Calculated properties

When K (Im-3m) at ambient pressure is measured, the volume is 71.77 Å³/atom (66 K, diffraction). PET-MAD-S 1.6 (machine-learned potential) gives body-centered cubic elemental potassium (at 2 GPa) a volume of 53.7 Å3/atom.